DFT results

Calculations on Ag2GeTeS2 [No. 9] with an optimally tuned hybrid with spin-orbit coupling yield a calculated band gap of 1.4 eV.
Calculations on the (100) surface of AcNiIn [No. 12] with RPBE yield an adsorption energy of H by RPBE of -0.15 eV, an adsorption energy of CO by RPBE of -0.37 eV and an adsorption energy of H less that of CO by RPBE of 0.22 eV.
Calculations on Sr2ZnO3 [No. 15] with the study of doping limits (r2SCAN, against HSE06's band edges) yield a n-type doping limit below the conduction-band bottom of 0.63 eV and a p-type doping limit above the valence-band top of 0.39 eV.
Calculations on BaGeTeO6 [P-6c2] with DFT (r2SCAN) yield a depth of the self-trapped hole's level of 2.52 eV and a hole self-trapping energy of 0.852 eV.
Calculations on Ta2W4Mo [No. 166] with DFT (r2SCAN) yield a net magnetic moment of 0.0 μB/atom.
Calculations on Ag24MnP24S23 [No. 1] with DFT (r2SCAN) (remark: the magnetic order is undecided) yield a net magnetic moment of 0.1 μB/atom.
Calculations on Pd5GaAs [No. 123] with DFT (r2SCAN) yield a volume of 15 Å³/atom.
With hybrid DFT (HSE06), we obtain for CdAlSbS [No. 160] a calculated least direct gap of 1.03 eV and a calculated band gap with spin-orbit coupling of 0.82 eV.
With DFT (r2SCAN), we obtain for ThIr3 [No. 221] a density of 19.03 g/cm³, an energy above competing phases of 120 meV/atom, a cohesive energy of 7.43 eV/atom and a states at Fermi level of 0.58 per eV per atom.
With DFT (r2SCAN), we obtain for CsGdMgTe3 [No. 63] a shear modulus of 12 GPa and a Young's modulus of 29 GPa.
With r2SCAN+rVV10, we obtain for PbY5Te4 [I4/m] a shear modulus of 34 GPa and a Young's modulus of 86 GPa.
Measurements on SrNb2O6 (P21/c) find a volume of 13.18 Å³/atom (diffraction). With DFT (r2SCAN), we obtain for SrNb2O6 [No. 62] a volume of 13 Å³/atom.
In experiments on Co (P63/mmc), the cohesive energy is 439 kJ/mol (enthalpy of atomisation). In experiments on Co (α), the density is 8.9 g/cm³ (293 K). Calculations on ε-Co [No. 213] with DFT (r2SCAN) yield a density of 8.97 g/cm³, an energy above competing phases of 60 meV/atom, a cohesive energy of 4.67 eV/atom and a states at Fermi level of 0.71 per eV per atom.
With DFT (r2SCAN), we obtain for LaIrIn4 [No. 51] a mean surface energy of the equilibrium shape of 0.86 J/m², a share of the equilibrium shape on its main form of face of 49 %, a flatness of the equilibrium shape of 1.005, an elongation of the equilibrium shape of 1, a sphericity of the equilibrium shape of 0.95 and a formation energy of a 5 nm particle of -0.385 eV per atom.
With hybrid DFT (HSE06), we obtain for GdBiO3 [No. 148] a largest atomic moment of 6.86 μB, a magnetisation of 0.00 T and a lead of parallel spins over the best other order of -2 meV per magnetic atom.
With G₀W₀@r2SCAN, we obtain for zircon-type NbBO4 a calculated band gap by G0W0 of 4.41 eV.